Calculated properties

PaPt2In intermetallic in P21/m, #11 / DFT (r2SCAN) / density 14.78 g/cm³ / energy above competing phases 17 meV/atom / cohesive energy 5.96 eV/atom / states at Fermi level 0.95 per eV per atom
TaRh2B2 in P31 / DFT (r2SCAN) / density 11.07 g/cm³ / cohesive energy 6.53 eV/atom / states at Fermi level 0.501 per eV per atom
Cu2CdO4 in I41/a, (211) surface / r²SCAN+U+rVV10 (remark: may be polar) / surface energy 1.58 J/m2
mercury tungsten selenide (Hg3W8Se16) in P-3m1, #164 / r²SCAN+rVV10 / density 9.04 g/cm³ / energy above competing phases 33 meV/atom / cohesive energy 4.68 eV/atom
cesium bismuth telluride (CsBiTe2) in R-3m, #166, neutral Te vacancy defect (v_Te) / r²SCAN+rVV10 / change of the net moment by a vacancy 0.00 μB
Ag32O16N15S8Cl in P1, #1 / r²SCANh / calculated band gap 1.76 eV
LuBi3O6 in R-3 / DFT (r2SCAN) / energy of formation -1.86 eV/atom
K2MoO(O2)F4 in Cmc21, #36 / r²SCAN+rVV10 / bulk modulus 24 GPa
Zr6Os4Hg3 intermetallic in I4/mmm, #139, compare: mixture / RPBE against the same mixture relaxed again / energy in RPBE above the mixture of its competing phases 38 meV per atom
molybdenum sulfide (Mo2S7) in P3m1, #156 / DFT (r2SCAN) / electronic permittivity by r2SCAN 9.50
monoclinic zinc metasilicate pyroxene / a fit to the RPA's screening (on r²SCAN's bands) / inverse range of the screening 1.43 Å⁻¹
Ni6Cd2TlSn2 in P-3m1 / DFT (r2SCAN) / bulk modulus 80 GPa
beta′-molybdenum trioxide / r²SCAN+U+rVV10 / bulk modulus 46 GPa
lutetium tungsten oxide (Lu2WO6) in P2/c, #13 / DFT (r2SCAN) / volume 11.9 Å³/atom; vs measured: volume 11.96 Å³/atom (300 K, diffraction)
Ni4Pd intermetallic in Immm, #71 / DFT (r2SCAN) / net moment 0.68 μB/atom
(001)-oriented nickel monophosphide surface in Pbca, #61, slab: large / BEEF-vdW, on RPBE's structures / adsorption energy of H by BEEF-vdW -0.13 eV / adsorption energy of S by BEEF-vdW -0.23 eV / adsorption energy of H less that of S by BEEF-vdW 0.10 eV